Calculated properties

rhombohedral SnPb2Mg2S5 (R3m, rhombohedral), at 4 GPa / PBEsol / atomic volume 20.9 Å³/atom
trigonal Cu3CsO2 (P-3m1, trigonal) / r2SCAN / atomic volume 21.0 Å³/atom [experiment: volume = 21.65 Å³/atom (diffraction)]